When HfSe3 (P21/m) is measured, the band gap is 1.02 eV. HfSe3 (P21/m) was studied in GW (G0W0 from r²SCAN), where its calculated band gap equals 1.21 eV.